First-principles data

* Pt5Pd3 (P4/mmm), neutral vacant Pd site (site 2 of 2), 32 atoms per supercell: r2SCAN+SOC N(E) within ~0.4 eV of E_F 1.372 states/eV per atom
* Nb4W5 (I4/mmm), (100) surface, 19.2 Å film: LDA (remark: doubtful: it includes the strain energy of another functional's geometry) surface energy per unit area 4.16 J/m²
* Ti2Pt3Cu3 (R32): vdW-DF2 N(E) within ~0.4 eV of E_F 0.421 states/eV per atom
* TlCuSe (P4/nmm): HSE06 calculated largest spacing between adjacent energy levels near the Fermi level 0.427 eV, calculated energy separation between the highest filled and lowest empty states 0.427 eV; vs measured: TlCuSe (P4/nmm): band gap = 0.56 eV (polycrystal, doped, Arrhenius fit of Hall carrier density)
* Fe4CoNi11 (P4/mmm): r²SCAN N(E) within ~0.4 eV of E_F 0.592 states/eV per atom, spin polarization near E_F -52.68 %, largest local spin magnetic moment μ_spin 3.138 μB
* Mg4Se2I3Br (Cm): r2SCAN+D3(BJ) I–neighbour distance averaged over the 3 closest atoms 2.873 Å, Br–neighbour distance averaged over the 3 closest atoms 2.692 Å
* YMoN3 (P21/m): HSE06 calculated min. direct gap 2.332 eV
* D019 Ni3In, substitutional Au on the In site, substituted fraction x = 1/6: PET-OMat-S (machine-learned potential) substitution energy 0.70 eV